Simulation summary

The (100) surface plane of orthorhombic Cd3Zn2SeTe4 (space group Imm2, no. 44) (8.8 Å film) was studied in HSE06, where its mean distance to the nearest neighbour equals 2.641 Å, its distance between the film's outermost nuclei equals 7.853 Å and its shortest distance between two atoms equals 2.419 Å. Within SevenNet-0 (machine-learned potential), orthorhombic TiNbTa4Ni2Al16 (space group Fmm2, no. 42) is found to have a volume of 16 Å³/atom. Within r2SCAN+SOC, Sc substituting for Nb in NbW6Mo (space group P4/mmm) (1 in 4) is found to have a density of states within about 0.4 eV of the Fermi level of 0.390 states/eV per atom. Within PBEsol, a copper-for-hafnium substitution (Cu_{Hf}) in tetragonal Hf2Si (space group I4/mcm, no. 140) (1 in 16) is found to have a substitution energy of 2.6 eV. rhombohedral Y8Bi3SbTe4 (space group R-3m, no. 166) was studied in optB88-vdW, where its density of states within about 0.4 eV of the Fermi level equals 0.443 states/eV per atom. Within BEEF-vdW, a neutral Ba vacancy in Ba2SnBi2 (space group P4/mbm) (30-atom cell) is found to have a density of states within about 0.4 eV of the Fermi level of 0.474 states/eV per atom. Within PBEsol, tetragonal LaMo23Ir8 (space group I-4m2, no. 119) (remark: doubtful: the cell's symmetry or starting geometry may have kept it from a lower structure) is found to have a density of states within about 0.4 eV of the Fermi level of 1.107 states/eV per atom. LaMnSi (space group P4/nmm) was studied in PBEsol, where its density of states within about 0.4 eV of the Fermi level equals 0.857 states/eV per atom, its spin polarisation near the Fermi level equals -47.20 % and its largest spin moment on one atom equals 1.778 μB. Experiment gives LaMnSi (P4/nmm) an ordered moment of 3.27 μB (powder, for Mn, 1.4 K, neutron diffraction). A neutral palladium-site vacancy (V_{Pd}) (site 5 of 6) in tetragonal Pd15CuIn4 (space group P4/mmm, no. 123) (40-atom cell) was studied in r²SCAN, where its mean outward shift of the defect site's first shell of neighbours equals -0.051 Å and its largest shift of a host atom equals 0.156 Å. Within HSE06, the (110) surface plane of tetragonal Hf2RhZn (space group P4/mmm, no. 123) (4.6 Å film) (remark: doubtful) is found to have a density of states within about 0.2 eV of the Fermi level of 1.009 states/eV per atom. Within r²SCAN, a bismuth-for-magnesium substitution (Bi_{Mg}) (site 3 of 3) in monoclinic Mg3Cd3S5Se (space group Pm, no. 6) (1 in 6) is found to have a net spin moment of the cell of 1 μB and a largest spin moment on one atom of 0.282 μB. tetragonal HfPd2Si2 (space group I4/mmm, no. 139) was studied in PET-MAD-S 1.6 (machine-learned potential) (remark: doubtful: the cell is unstable against strain in DFT), where its bulk modulus equals 176 GPa. Within HSE12s, a lanthanum-for-lutetium substitution (La_{Lu}) in cubic Lu3TlC (space group Pm-3m, no. 221) (1 in 24) is found to have a density of states within about 0.4 eV of the Fermi level of 0.120 states/eV per atom. A neutral Ir-on-Ge antisite in Ti2Mn2Ir2AlGe (space group P-4m2) (32-atom cell) was studied in r²SCAN, where its mean outward shift of the defect site's first shell of neighbours equals 0.019 Å and its largest shift of a host atom equals 0.082 Å. A germanium-for-silicon substitution (Ge_{Si}) (4-fold site) in tetragonal ThRuSi3 (space group I4mm, no. 107) (1 in 15) was studied in r²SCAN, where its lattice constant a equals 4.240 Å, its lattice constant c equals 9.912 Å, its mean distance from the doped site to its 4 nearest neighbours equals 2.539 Å and its change in volume per atom equals 0.686 %. Within r²SCAN, the (0001) surface plane of rhombohedral BiAs3 (space group R-3m, no. 166) (11.0 Å film) is found to have a density of states within about 0.2 eV of the Fermi level of 0.137 states/eV per atom. An oxygen-for-fluorine substitution (O_{F}) in trigonal NaInTiF6 (space group P312, no. 149) (1 in 18) was studied in PBEsol, where its net spin moment of the cell equals 1 μB and its largest spin moment on one atom equals 0.172 μB. The (100) surface plane of tetragonal LaPt2ZnSi (space group P4/nmm, no. 129) (8.4 Å film) was studied in HSE06, where its calculated band gap equals 0.0 eV. Within r2SCAN+SOC, a neutral indium-site vacancy (V_{In}) in tetragonal Ta2Ru3In (space group P4/mmm, no. 123) (24-atom cell) is found to have a density of states within about 0.4 eV of the Fermi level of 0.572 states/eV per atom. Within r²SCAN, a neutral tungsten-site vacancy (V_{W}) in tetragonal TiWPt2Si4 (space group P4/mmm, no. 123) (32-atom cell, from the pure elements) is found to have a formation energy of 0.9 eV. A neutral silver-on-scandium antisite defect (Ag_{Sc}) in tetragonal Sc2AgGa (space group P4/mmm, no. 123) (32-atom cell, from the pure elements) was studied in PBEsol, where its formation energy equals 0.9 eV. A (010) film of CaMg2Cu2 (about 9 Å thick (on the ordered crystal's own axes), with Hg for the outermost Mg) was studied in HSE06, where its density of states within about 0.2 eV of the Fermi level equals 0.428 states/eV per atom. Ni9HfTi8 (space group P31m) was studied in WC (remark: doubtful: it includes the strain energy of another functional's geometry), where its energy of mixing from NiTi and NiHf in the P31m structure equals 10.38 meV/atom. triclinic VNb4O12 (space group P1, no. 1) was studied in r2SCAN+D3(BJ)-ATM, where its largest spin moment on one atom equals 0.795 μB.